Calculated properties

At the HSE06 level, F1 O6 Sb1 Ta2 (Imma, No. 74) shows a calculated minimum direct band gap of 3.53 eV.
According to r²SCAN, with independent particles, Bi1 Cu3 Ni4 O12 (Im-3, No. 204) has an optical constant k of the film at 248 nm of 1.09 and a refractive index n of the film at 248 nm of 1.63.
At the r²SCAN level, Ga7 Pb2 (P-31m, No. 162) shows a V/N of 21.7 A^3/atom.
At the r²SCAN level, (CH8N5)(C4N5) (P2_1, No. 4) shows a heat of formation of 0.11 eV per atom.
At the r²SCAN+D4, with independent particles level, Bi2 Sb2 Se3 (R-3m, No. 166) shows an optical constant k of the film at 193 nm of 1.37 and a refractive index n of the film at 193 nm of 0.90.
According to r²SCAN+U, Fe1 La1 O6 Sn1 Sr1 (Pc, No. 7) has a K_0 of 168 GPa.
According to r²SCAN, the (211) surface of CsCl-type FeCo has a work function φ of 4.22 eV.
At the Boltzmann equation in the hybrid HSE06 level, Co1 Mn1 O12 V4 (C2, No. 5) (remark: without scattering by spins) shows a lattice thermal conductivity anisotropy κ_max/κ_min at 300 K (HSE06) of 1.94, a smallest principal value of the lattice thermal conductivity tensor at 300 K (HSE06) of 1.84 W m⁻¹ K⁻¹ and an average lattice thermal conductivity at 300 K from the Boltzmann transport equation (HSE06) of 2.45 W m⁻¹ K⁻¹.
At the r²SCAN level, Ga3 Pr3 Pt8 (Immm, No. 71) shows a K_0 of 138 GPa.
According to r²SCAN, Ti3Re (Immm) has a r.m.s. velocity on the Fermi surface of 3.18 10⁵ m/s, a Drude plasma frequency for E ∥ a of 4.64 eV, an unscreened plasma frequency along b of 3.32 eV and an intraband plasma frequency for c-axis polarisation of 3.52 eV.
According to r²SCAN, ordered Mg0.5Cd0.5GeP2 (I-4, No. 82) has a calculated minimum direct band gap of 1.79 eV.
According to r²SCAN+rVV10, Ca5In2Sb6 (Pbam) has a modulus of rigidity (G) of 24 GPa and an elastic modulus of 61 GPa. In the lab, Ca5In2Sb6 (Pbam) shows a shear modulus of 21.9 GPa (speed of sound).
According to HSE06 with spin-orbit coupling, CaAg2Se2 (P-3m1) has a signed inversion gap at the HSE06 level (positive if normal, negative if inverted) of 1.42 eV, a bandgap calculated using HSE06 with SOC of 1.42 eV and a topologically nontrivial band gap calculated with HSE06 of 0.00 eV.
According to Boltzmann equation in r²SCAN, Bi2 Fe1 O6 (P-1, No. 2) (temperature: 300) has a mean phonon Γ/ω (r2SCAN, 300 K) of 3.3 % and an off-diagonal share of the lattice thermal conductivity at 300 K from r2SCAN Boltzmann transport of 12.85 %.
At the PBEsol level, O4 Tl3 (Fd-3m, No. 227) shows a heat of formation of -0.70 eV per atom.
According to r²SCAN, the (110) surface of WGe2 (I4/mmm) has a surface energy per unit area of 1.85 J m⁻².
At the r²SCAN+DMFT at 600 K with a fixed double counting, paramagnetic, with an assumed rate for phonons level, B2 Dy1 Fe2 (I4/mmm, No. 139) (remark: with mostly assumed scattering) shows a paramagnetic DMFT Seebeck coefficient at 600 K of -15 μV/K.
At the r²SCAN level, Co1 Ga3 Nb2 (P6_3/mmc, No. 194) shows a degree of current spin polarization (negative when minority-spin dominated) of 0.00 %, a minimum plasma energy ħω_p over all directions of 1.45 eV, a ħω_p (largest principal component) of 2.31 eV, a resistivity–mean free path product of 28.4 10⁻¹⁶ Ω m², a best-axis resistivity scaling figure of merit ρ_0 × λ of 22.7 10⁻¹⁶ Ω m² and a ρ × λ (worst-case axis) of 57.4 10⁻¹⁶ Ω m².
At the r²SCAN+rVV10 level, N2 Sn1 (Pa-3, No. 205) shows a density of 7.44 g/cm³, a signed distance to the hull of all other phases (positive above) of 269 meV atom⁻¹ and a cohesion energy of 4.09 eV per atom.
According to r²SCAN+rVV10, the (100) surface of Al1 Ga2 N3 (Cmc2_1, No. 36) has an ionisation energy of 6.19 eV.
At the r²SCAN+U level, F5 Mo1 Tl2 (C2/c, No. 15) shows a K_0 of 31 GPa.
According to r²SCAN, the (100) surface of Ni4 Sc1 Sn1 (F-43m, No. 216) (non-spin-polarized) has a work function φ of 3.68 eV.
At the HSE06 level, Bi1 Na5 O5 (C2/m, No. 12) (temperature: 300) shows a κ_L along c at 300 K (HSE06, phonon BTE) of 3.34 W m⁻¹ K⁻¹.
At the Boltzmann equation in r²SCAN level, 3R-CuInO2 shows an off-diagonal share of the lattice thermal conductivity at 300 K from r2SCAN Boltzmann transport of 0.37 %, a r2SCAN Boltzmann-transport lattice thermal conductivity anisotropy (highest/lowest direction) at 300 K of 1.41, a κ_lat along the lowest-conductivity axis (T = 300 K, BTE, r²SCAN) of 26.68 W m⁻¹ K⁻¹, a r2SCAN Boltzmann-equation mean phonon linewidth relative to frequency at 300 K of 1.11 %, a direction-averaged lattice contribution to the thermal conductivity at 300 K from Boltzmann transport theory at the r2SCAN level of 30.31 W m⁻¹ K⁻¹ and an isotropically averaged lattice contribution to the thermal conductivity for a crystallite size of 20 nm at 300 K (DFT, r2SCAN) of 7.01 W m⁻¹ K⁻¹.
According to at 0 K, r²SCAN+rVV10, ordered ZnSn0.5Ge0.5P2 (I-4, No. 82) has a largest clamped electro-optic coefficient of 2.80 pm/V, a max. n³r^S of 95.8 pm/V and a clamped (n³r/ε)_max with ε along the field of 7.69 pm/V.
According to r²SCAN, ordered Mg0.75Zn0.25O (Pm-3m, No. 221) has a maximum directional lattice thermal conductivity at 300 K from the Boltzmann transport equation with r2SCAN of 22.95 W m⁻¹ K⁻¹.
According to HSE06, Cr1 Na1 Se2 (R-3m, No. 166) has a calculated minimum direct band gap of 2.07 eV.
According to r²SCAN, Er1 N1 O4 (Aem2, No. 39) has a K_0 of 28 GPa.
At the Boltzmann equation in r²SCAN, with Bi's mass set to 138.9 level, monoclinic BiScO3 (temperature: 300, mass of: Bi, mass: 138.9) shows a coherence fraction κ_C/(κ_P + κ_C) at 300 K from r2SCAN BTE calculations with one element's mass modified of 19.68 %, a r2SCAN BTE 4ph share of heat-carrying phonon scattering at T = 300 K with mass substitution on one element of 18.8 %, a Λ_50 at 300 K (phonon BTE, r2SCAN, mass of one element changed) of 11.8 nm, a lattice thermal conductivity along the a axis at 300 K from the Boltzmann transport equation in r2SCAN with the atomic mass of one element changed of 2.77 W m⁻¹ K⁻¹, a r2SCAN lattice thermal conductivity κ_lat in the b direction at 300 K from the Boltzmann transport equation with one element's mass altered of 2.41 W m⁻¹ K⁻¹ and a lattice thermal conductivity along the c axis at 300 K (BTE, r2SCAN, one element's mass modified) of 2.38 W m⁻¹ K⁻¹.
At the r²SCAN level, Fe1 Mn6 Rh1 (P4/mmm, No. 123) shows a largest atom-resolved magnetic moment of 3.85 μ_B, a saturation magnetic polarisation J_s of 0.95 T, a magnitude of the spin polarization at the Fermi level of 61 % and a FM stabilisation energy against the most favourable competing order of -238 meV per magnetic atom.
According to r²SCAN, with HSE06's ε∞, Mg3MnTe4 (I-42m) has a max. Gamma-point phonon frequency (incl. LO/TO splitting) of 288 cm^-1 and a static birefringence of 0.
According to HSE06, orthorhombic CaSnO3 has a calculated band-gap energy of 4.27 eV. Measurements on it find an optical gap of 4.44 eV (at an unstated temperature).